crystal  space group  functional  remark  formation energy from the elements [eV atom⁻¹]  experimental value
Bi2O2Se  I4/mmm  PBE  -  -0.95  formation enthalpy -437.7 kJ/mol (298 K, temperature dependence of measured decomposition pressure)
BiMg₂VO₆  Pnma, #62  PBE  -  -2.29  -
Pb2V2O5(SeO3)2  P-1  RPBE  it relaxed far from the starting structure  -1.49  -
H₃PO₄  P2₁/c, #14  B3LYP  -  -1.57  formation enthalpy -1279 kJ/mol, or -1.657 eV/atom (monoclinic)
Zr₅Sn₃  P6₃/mcm, #193  BEEF-vdW  -  -0.53  formation enthalpy -569.6 kJ/mol (direct synthesis calorimetry)
ThCr2Si2-type BaPd₂As₂  -  r2SCAN  -  -0.83  -
B2 ZrRu  -  r2SCAN+D3  -  -0.73  formation enthalpy -150 kJ/mol (calorimetry)
BaIn₂O₄  P2₁/c, #14  rev-vdW-DF2  -  -2.04  -
rock-salt KBr  Fm-3m  MS2  -  -1.85  formation enthalpy -393.9 kJ/mol (compiled standard enthalpy)
ZB GaAs  -  MS2  -  -0.36  formation enthalpy -0.368 eV/atom (298 K)
YNiAl  P6̄2m, #189  HSEsol  -  -0.64  -
ZnAs₂  P2₁/c, #14  optB86b-vdW  -  -0.12  formation enthalpy -7.6 kcal/mol, or -0.11 eV/atom (298 K)
K₃SbS₄  Cmc2₁, #36  vdW-DF3-opt2  -  -0.95  -
hexagonal GaN  -  revPBE  -  -0.32  formation enthalpy -100 kJ/mol, or -0.54 eV/atom
Hf2InC MAX phase  P63/mmc  optB88-vdW  -  -0.73  -
HoCoO3  Pnma  r2SCAN0  -  -2.77  -
half-Heusler MnNiSb  F4̄3m, #216  LAK  -  -0.32  -
alabandite (MnS)  -  PBEsol  -  -0.51  formation enthalpy -214 kJ/mol (298 K, thermochemical tables)
Th₇Rh₃  P6₃mc, #186  r2SCAN0  -  -0.77  formation enthalpy -757.3 kJ/mol (hexagonal, 298 K)
tetragonal Fe₂B  I4/mcm, #140  r2SCAN+D3  -  -0.26  formation enthalpy -0.2457 eV/atom (298 K)
alpha-Pt₂Si  -  HSE06  -  -0.84  formation enthalpy -213.4 kJ/mol
LuCo₃B₂  P6/mmm, #191  vdW-DF2  -  -0.40  -
Y₅Pb₃  P6₃/mcm, #193  HSE06  -  -0.74  formation enthalpy -535.2 kJ/mol (direct isoperibol calorimetry)
C14 ScMn₂  P6₃/mmc, #194  r2SCAN+rVV10  -  -0.14  -